Compound, Space group, Theory, Result, experiment
hexagonal PbI₂, P6₃mc, PBE, volume 49.5 Å³ per atom, volume 41.84 Å³/atom (diffraction)
tetragonal CePt₂Sn₂, P4/nmm, PBE, net magnetic moment μ 0.00 μB per atom, -